GFN1-xTB (tight binding) run on SnSiGe2 in R3m finished: volume = 26 Å^3/atom
PET-MAD-S 1.6 (machine-learned potential) run on lanthanum scandium gallium nitride LaSc2Ga3N6 in P3m1 finished: volume = 11 Å^3/atom
r2SCAN run on Zr-Ta compound ZrTa in P-3m1 finished: volume = 21 Å^3/atom
AM05 run on Na8SeS3 in Pm-3m finished: volume = 24 Å^3/atom
PBE run on ordered Ta0.25Nb0.75C in Cmmm, +2% equibiaxial strain in (001) finished: volume = 12 Å^3/atom
PBE run on Pb2ZrTiO6 in P4/mmm, started as P4/mmm finished: volume = 14 Å^3/atom
SevenNet-0 (machine-learned potential) run on RuCoAl in Cmcm, +2% biaxial strain in the (001) plane finished: volume = 13 Å^3/atom
PBE+D3(BJ) run on ZrTe2 in P-3m1 finished: volume = 28 Å^3/atom
PET-OMAD-S (machine-learned potential) run on InGaSb2 in Cm, +2.4% biaxial strain in the (100) plane finished: volume = 33 Å^3/atom
r2SCAN run on strontium aluminum bismuth oxide Sr2AlBiO6 in Fm-3m, pressure: 9 GPa finished: volume = 12 Å^3/atom
PET-OMat-S (machine-learned potential) run on Ta3SbS10 in P4mm finished: volume = 39 Å^3/atom
MS2 run on hcp Ta in P6_3/mmc finished: volume = 18 Å^3/atom [experiment: Ta (P-421m): volume 18.44 Å³/atom (295 K, diffraction)]
PBEsol run on Au-Cd compound Au3Cd in Pm-3m finished: volume = 18 Å^3/atom [experiment: Au3Cd (P4/mmm): volume 17.46 Å³/atom (diffraction)]
PET-OMat-S (machine-learned potential) run on titanium nitride TiN in P6_3/mmc finished: volume = 10 Å^3/atom [experiment: TiN (Fm-3m): volume 9.49 Å³/atom (diffraction)]
r2SCAN run on half-Heusler TaFeSb in F-43m finished: volume = 17 Å^3/atom
Stillinger-Weber (force field) run on HgZn4S4Se in R3m finished: volume = 21 Å^3/atom
PBE run on CsRbSn2Br6 in P4/mmm finished: volume = 41 Å^3/atom
SevenNet-l3i5 (machine-learned potential) run on lead zirconium titanium oxide Pb3ZrTi2O9 in Pmm2 finished: volume = 14 Å^3/atom
PBEsol run on Nb3Co3SnGeSi2 in Pm, -1% uniaxial strain along [100] finished: volume = 15 Å^3/atom
PBEsol run on cubic K2SnCl6 in Fm-3m finished: volume = 27 Å^3/atom [experiment: volume 27.64 Å³/atom (diffraction)]
SevenNet-l3i5 (machine-learned potential) run on Co-Cu-Sn compound Co3Cu3Sn2 in Amm2 finished: volume = 14 Å^3/atom
PBE+D3(BJ) run on ZrNBr in Pmmn, +0.8% equibiaxial strain in (001) finished: volume = 22 Å^3/atom [experiment: unstrained ZrNBr (Pmmn): volume 21.37 Å³/atom (diffraction)]
PBE run on RuCoNi2Al4 in R-3m, -1.6% biaxial strain in the (0001) plane finished: volume = 12 Å^3/atom
SevenNet-0 (machine-learned potential) run on indium copper oxide In3Cu5O4 in Cm, pressure: 5 GPa (remark: doubtful: it relaxed to a cell whose proportions differ from the given one's by over 8%) finished: volume = 15 Å^3/atom
PBE run on Pb2CdSeTe2 in I4mm finished: volume = 31 Å^3/atom
PBE run on sodium gold indium phosphide Na2AuInP2 in P-4m2 finished: volume = 22 Å^3/atom
GFN1-xTB (tight binding) run on SiC in P6_3/mmc finished: volume = 15 Å^3/atom [experiment: SiC (R3m): volume 10.36 Å³/atom (diffraction)]
MACE-MPA-0 (machine-learned potential) run on Ge3SSe2 in P-3m1, pressure: 3 GPa finished: volume = 21 Å^3/atom
PET-OMat-S (machine-learned potential) run on cerium iron iridium phosphide CeFeIrP2 in I-4m2 finished: volume = 16 Å^3/atom
PET-OMat-S (machine-learned potential) run on Hf3W3Ga2 in R32, +1% biaxial strain in the (0001) plane finished: volume = 18 Å^3/atom
PBEsol+D3(BJ) run on Hg2STe in P63mc finished: volume = 29 Å^3/atom
PBEsol run on ordered MgS0.5Se0.5 in P-4m2 finished: volume = 24 Å^3/atom